Simulation summary

According to DFT-LDA, zinc blende SnGe has a density ρ of 5.718 g/cm^3, a mean nearest-neighbour (NN) spacing of 2.623 Å, a cell parameter a of 6.057 Å and a shortest Sn–X distance (X any atom) of 2.623 Å.
At the GGA-PBE level, Sb2 Sr1 Zn2 (space group P-4m2) shows a density ρ of 5.527 g/cm^3, a mean nearest-neighbour (NN) spacing of 2.871 Å, a cell parameter a of 4.099 Å, a lattice constant c of 8.262 Å and an avg. NN distance at the Zn site (5 neighbors) of 2.898 Å.
According to GGA-PBEsol, Si2 Y1 (space group P6/mmm) has a density ρ of 4.315 g/cm^3, a mean nearest-neighbour (NN) spacing of 2.584 Å, a cell parameter a of 4.072 Å, a lattice constant c of 3.887 Å and an avg. NN distance at the Y site (12 neighbors) of 3.050 Å. Experimentally, it has a density of 4.265 g/cm³ (hexagonal, X-ray) and a = 3.85, c = 4.14 Å (AlB2 type).
At the GGA-PBEsol level, Cd1 Hg4 S5 (space group R3m) shows a density ρ of 7.046 g/cm^3, a mean nearest-neighbour (NN) spacing of 2.541 Å, a cell parameter a of 4.157 Å, a lattice constant c of 50.78 Å and an avg. NN distance at the Hg site (4 neighbors) of 2.547 Å.
According to GGA-PBEsol, Mo2 Ni1 (space group Fm-3m) has a density ρ of 9.052 g/cm^3, a mean nearest-neighbour (NN) spacing of 2.462 Å, a cell parameter a of 5.687 Å and an avg. NN distance at the Mo site (4 neighbors) of 2.462 Å.
At the GGA-PBE level, Al1 Ga3 P2 Sb2 (space group Amm2) shows a density ρ of 4.469 g/cm^3, a mean nearest-neighbour (NN) spacing of 2.492 Å, a cell parameter a of 4.137 Å, a cell length b of 8.276 Å, a lattice constant c of 11.76 Å and an avg. NN distance at the Sb site (4 neighbors) of 2.632 Å.
At the r²SCAN level, antiperovskite Ca3SnO (space group Pm-3m) shows a density ρ of 3.764 g/cm^3, a mean nearest-neighbour (NN) spacing of 2.613 Å, a cell parameter a of 4.827 Å and an avg. NN distance at the Sn site (12 neighbors) of 3.413 Å. Experiment gives it a = 4.827 Å (single crystal, 295 K, single-crystal X-ray diffraction).
According to GGA-PBEsol, Co1 Ru1 Si2 (space group P21) has a density ρ of 7.575 g/cm^3, a mean nearest-neighbour (NN) spacing of 2.322 Å, a cell parameter a of 4.557 Å, a cell length b of 4.558 Å, a lattice constant c of 4.564 Å and a β angle of the conventional unit cell of 90.21 °.
According to GGA-PBE, Ge1 O6 Se2 (space group P21/c) has a density ρ of 4.316 g/cm^3, a mean nearest-neighbour (NN) spacing of 1.751 Å, a cell parameter a of 4.744 Å, a cell length b of 8.250 Å, a lattice constant c of 7.051 Å and a β angle of the conventional unit cell of 114.4 °. As measured, it has a density of 4.336 g/cm³ (α, monoclinic, single crystal, X-ray density from lattice parameters).
According to GGA-PBEsol, Nb1 O5 Ta1 (space group Pmmm) has a density ρ of 6.132 g/cm^3, a cell parameter a of 3.827 Å, a cell length b of 3.851 Å and a lattice constant c of 13.00 Å.
According to GGA-PBE, Hf2 N5 Ta1 Ti2 (space group R3m) has a density ρ of 10.94 g/cm^3, a mean nearest-neighbour (NN) spacing of 2.193 Å, a cell parameter a of 3.117 Å, a lattice constant c of 38.09 Å and an avg. NN distance at the Ta site (6 neighbors) of 2.208 Å.
According to r²SCAN, In3P2Sb (space group Imm2) has a density ρ of 5.117 g/cm^3, a mean nearest-neighbour (NN) spacing of 2.599 Å, a cell parameter a of 4.321 Å, a cell length b of 12.97 Å, a lattice constant c of 6.115 Å and an avg. NN distance at the P site (4 neighbors) of 2.578 Å.